Simulation summary

DFT-r2SCAN gives Cs2SiP2 (space group Ibam) a V/N of 33.4 Å³/atom. Measurements on it find a volume of 32.66 Å³/atom (diffraction).
DFT-r2SCAN gives AgCuO2 (space group C2/m, no. 12) a V/N of 12.0 Å³/atom. Measurements on AgCuO2 (R-3m) find a volume of 12.39 Å³/atom (diffraction).
DFT-r2SCAN predicts that Bi4O7 (space group Cmcm, no. 63) has a theoretical density of 9.54 g/cm^3, an E_compound − E_competing phases of 45 meV/atom and an E_coh per atom of 3.79 eV per atom.
DFT-HSE06 gives Mg2CoO4 (space group P4122, no. 91) a calculated band gap E_g of 3.19 eV.
DFT-r2SCAN predicts that CuNiO3 (space group Cmmm) has a largest local moment of 0.66 Bohr magnetons, a magnetic polarization J of 0.00 T and an absolute spin polarisation at the Fermi level of 76 %.
DFT-r2SCAN predicts that TaSi (space group Pnma, no. 62) has a theoretical density of 11.45 g/cm^3, an E_compound − E_competing phases of 150 meV/atom, an E_coh per atom of 6.74 eV per atom and a density of states at the Fermi energy of 0.47 per eV per atom.
DFT-PBEsol predicts that YFe2Al2C (space group P4/mmm, no. 123) has a V/N of 13.4 Å³/atom.
DFT-r2SCAN predicts that Th2MnCoC2H2 (space group P42/mnm, no. 136) has a heat of formation of -0.35 eV per atom.
DFT-HSE06 gives ordered ZnTe0.75Se0.25 (space group P-43m, no. 215) a calculated band gap E_g of 2.03 eV.
r2SCAN+U gives Ba6Ni3ScHfRuO18 (space group R3m) a calculated minimum direct band gap of 1.24 eV.
DFT-r2SCAN gives Sr2MnO3 (space group Pmn21, no. 31) a theoretical density of 4.94 g/cm^3, an E_compound − E_competing phases of 73 meV/atom and an E_coh per atom of 5.15 eV per atom.
DFT-r2SCAN gives SiSe2 (space group Ibam, no. 72) a heat of formation of -0.52 eV per atom. Experiment gives it a formation enthalpy of -180 kJ/mol, or -0.61 eV/atom (298 K, thermochemical tables).